| compound | space group | method | formation energy [eV per atom] | measured |
|---|---|---|---|---|
| AlB2-type lutetium diboride | - | vdW-DF3-opt2 | -0.7 | - |
| CrC6O6 (chromium hexacarbonyl) | Pnma, #62 | MS2 | -0.7 | - |
| double perovskite barium yttrium tantalate | Fm-3m, #225 | revPBE+D3 | -3.2 | - |
| Ga2Au | Fm-3m, #225 | AM05 | -0.2 | - |
| CuBa2TeO6 | C2/m, #12 | HSE06, corrected for spin-orbit coupling | -1.8 | - |
| CrB-type yttrium monosilicide | - | DFT-PBEsol | -0.9 | formation enthalpy -135 kJ/mol (298 K) |
| demicheleite-(I) (bismuth sulfoiodide) | - | DFT-r2SCAN | -0.5 | formation enthalpy -121.7 kJ/mol, or -0.4204 eV/atom (powder, 298 K, EMF of concentration cells) |
| lawsonite (CaAl2Si2O7(OH)2·H2O) | Cmcm, #63 | r²SCAN+D3 | -2.6 | formation enthalpy -4869.1 kJ/mol for CaAl2Si2O7(OH)2(H2O) (lawsonite, 298 K) |
| LuSi | Cmcm | optB86b-vdW | -0.8 | - |
| Sn3NaK3Se8 | P4/nbm, #125 | vdW-DF-cx | -0.8 | - |
| Cs2In2Te6O16 | P-1, #2 | vdW-DF2 | -1.4 | - |
| OsO4 (osmium tetroxide) | C2/c, #15 | LAK | -1.2 | formation enthalpy -394.1 kJ/mol (yellow, 298 K) |
| Li2SO4·H2O | P2_1, #4 | B3LYP | -1.7 | formation enthalpy -414.2 kcal/mol for Li2SO4(H2O), or -1.7961 eV/atom (298 K) |
| β-gallium oxide | - | DFT-HSE06 | -1.9 | formation enthalpy -1089 kJ/mol, or -2.258 eV/atom (298 K, Kubaschewski thermochemical tables) |
| lacunar spinel V4AlS8 | F-43m, #216 | RPBE | -0.9 | - |
| In2EuAs2 | P6_3/mmc, #194 | HSEsol | -0.8 | - |